Simulation summary

We ran TASK on the (100) surface of InAlSe2 (C2/c) (12.0 Å film) and found that its calculated minimum direct energy gap is 0.853 eV. When the (11-20) surface of Cd2Zn3Se5 (R3m) (8.2 Å film) is calculated with DFT-HSE06, the calculated minimum direct energy gap is 2.551 eV. When hafnium molybdate (P-3m1) is calculated with DFT-HSE06, the calculated minimum direct energy gap is 4.808 eV and the harmonic average of the effective mass of holes over crystal directions is 2.455 m₀. We ran DFT-HSE06 on the CuRbTe3 (001) surface (C2/c) (7.7 Å film) and found that its calculated minimum direct energy gap is 0.802 eV. When Al2As3B (I-4m2) is calculated with DFT-HSE06, the calculated minimum direct energy gap is 1.606 eV. We ran DFT-HSE06 on the (11-20) surface of MgCd3STe3 (P3m1) (4.5 Å film) and found that its calculated minimum direct energy gap is 3.256 eV. We ran r2SCAN+D3(BJ) on a sheet of PH4I (P4/nmm) (3 layers) and found that its calculated minimum direct energy gap is 3.572 eV. When I2Mg2Se (R-3m) is calculated with HSE12, the calculated minimum direct energy gap is 4.193 eV and the harmonic average of the effective mass of holes over crystal directions is 0.603 m₀. We ran HSEsol on the AuC2Na (110) surface (P4/mmm) (10.5 Å film) and found that its calculated minimum direct energy gap is 2.438 eV. We ran HISS on a 2D form of AsS6Sb3 (Pmc21) (2 layers) and found that its calculated minimum direct energy gap is 1.872 eV. Experimentally, bulk LaAlO3 (R-3c) has a band gap of 5.6 eV (single crystal, optical measurement). We ran DFT-r2SCAN on the lanthanum aluminium oxide (010) surface (C2/c) (9.8 Å film) and found that its calculated minimum direct energy gap is 3.444 eV. When the ordered Si0.5Sn0.5 (001) surface (I213) (7.1 Å film, hydrogen-capped) is calculated with HSEsol, the calculated minimum direct energy gap is 0.887 eV. When InAlTe3 (P21/c) is calculated with DFT-PBEsol, the calculated minimum direct energy gap is 0.673 eV. We ran r2SCAN+rVV10 on the Pb4SSe2Te (110) surface (P4/mmm) (15.4 Å film) and found that its calculated minimum direct energy gap is 0.601 eV. We ran DFT-HSE06 on the As2BiY3 (10-10) surface (P-3m1) (7.2 Å film) and found that its calculated minimum direct energy gap is 0.613 eV. We ran sX-LDA on the LiNaTe (100) surface (P4/nmm) (9.0 Å film) and found that its calculated minimum direct energy gap is 2.315 eV. We ran WC on the CsHg2InSe4 (010) surface (I222) (12.6 Å film) and found that its calculated minimum direct energy gap is 1.860 eV. When bulk HfSe2 (1T, P-3m1) is measured, the smallest direct gap is 2.02 eV (reflectivity). When a 2D form of hafnium(IV) selenide (R-3m) (2 layers) is calculated with HSE06+D3, the calculated minimum direct energy gap is 2.247 eV. When the (11-20) surface of ZrPd2O6 (P-31m) (5.1 Å film) is calculated with DFT-HSE06, the calculated minimum direct energy gap is 2.076 eV. We ran HSE03 on the BaSSe2 (100) surface (P-421m) (3.5 Å film) and found that its calculated minimum direct energy gap is 1.468 eV. When CaMg2P2O8 (P-3) is calculated with DFT-PBEsol, the calculated minimum direct energy gap is 4.955 eV. When the BaCaSi (100) surface (Pnma) (12.7 Å film) is calculated with DFT-HSE06 (remark: doubtful: the gap is so narrow that the bands may be crossed or inverted), the calculated minimum direct energy gap is 0.241 eV. When O6Pt2Sn (C2/m) is calculated with GW (G0W0 from PBEsol), the calculated minimum direct energy gap is 3.216 eV. We ran DFT-HSE06 on the AsGa5NP3 (11-20) surface (R3m) (7.5 Å film) and found that its calculated minimum direct energy gap is 1.937 eV. We ran DFT-HSE06 on the (001) surface of CsC2N5 (C2/c) (6.0 Å film) and found that its calculated minimum direct energy gap is 6.070 eV. When the (100) surface of K4OBr2 (I4/mmm) (10.2 Å film) is calculated with HSEsol+SOC, the calculated minimum direct energy gap is 2.246 eV. When the MgS2SeZn2 (100) surface (Imm2) (5.8 Å film) is calculated with DFT-PBEsol, the calculated minimum direct energy gap is 2.294 eV. We ran HSE12 on the rubidium calcium trichloride (101) surface (P4/mbm) (4.4 Å film) and found that its calculated minimum direct energy gap is 6.764 eV. When a sheet of WMoSSe3 (Pmc21) (2 layers) is calculated with r2SCAN+D3(BJ), the calculated minimum direct energy gap is 1.406 eV. We ran SCAN on As2Cs2In2O (C2/m) and found that its calculated minimum direct energy gap is 1.264 eV. When the Br3CsIn (10-10) surface (R-3) (4.7 Å film) is calculated with DFT-HSE06, the calculated minimum direct energy gap is 2.670 eV. We ran SCAN on AlGeP (P3m1) and found that its calculated minimum direct energy gap is 1.334 eV.